Simulation summary

| compound | symmetry | case | measured | theory | remark | calculated energy gap [eV] |
|---|---|---|---|---|---|---|
| chalcopyrite AgInS2 | I-42d | on the r2SCAN structure | band gap 1.88 eV (chalcopyrite, 300 K, direct) | HSE06 with spin-orbit coupling | - | 1.46 |
| monoclinic Nb₂O₁₅Pb₂Se₄ | C2/c, No. 15 | - | Nb2O15Pb2Se4 (monoclinic): band gap 3.15 eV | r2SCANh | - | 3.78 |
| monoclinic CdNa₂S₄Sn | C2, No. 5 | - | - | r2SCAN | - | 2.45 |
| orthorhombic BaEr₂O₅Zn | Pnma, No. 62 | - | - | PBE+D3 | 4f levels left out | 3.13 |
| ZnTe | F-43m | - | band gap 2.2 eV (sphalerite) | revPBE | - | 1.04 |
| fluorite CdF₂ | - | - | band gap 8.0 eV (cubic fluorite) | HSE06+D3 | - | 5.23 |
| orthorhombic Cs₂Se₈Sn₃Zn | P2₁2₁2₁, No. 19 | - | band gap 2.12 eV (orthorhombic) | PBE0 | it relaxed far from the starting structure | 3.03 |
| monoclinic As₂K₃S₈Sm | C2/c, No. 15 | using the r2SCAN-rVV10 relaxed structure | band gap 2.2 eV (UV/vis/NIR spectroscopy) | HSE06 | 4f levels left out | 2.78 |
| magnetoplumbite-type BaFe₁₂O₁₉ | - | after r2SCAN+U structural relaxation | - | HSE06 | - | 2.69 |
| monazite-type O₄SeSr | - | - | - | SCAN | - | 4.43 |
| CsLu7S11 | Cmce | - | - | PBEsol | - | 1.61 |
| cubic S₄TaTl₃ | I-43m, No. 217 | using the r2SCAN-rVV10 relaxed structure | band gap 2.7 eV (optical absorption edge) | HSE06 with spin-orbit coupling | - | 2.68 |
| GdScS3 | Pnma | - | band gap 2.1 eV (optical band gap) | rev-vdW-DF2 | - | 1.11 |
| δ-CsI₃Pb | Pnma, No. 62 | using the r2SCAN-rVV10 relaxed structure | - | HISS | - | 3.41 |
| orthorhombic O₂Sb | Pna2₁, No. 33 | - | band gap 3.26 eV (powder, UV-vis absorption at room temperature) | B3LYP | - | 3.54 |
| orthorhombic Ba₃Ho₂P₄S₁₆ | Pbcn, No. 60 | - | - | HSE06+D3 | 4f levels left out | 3.36 |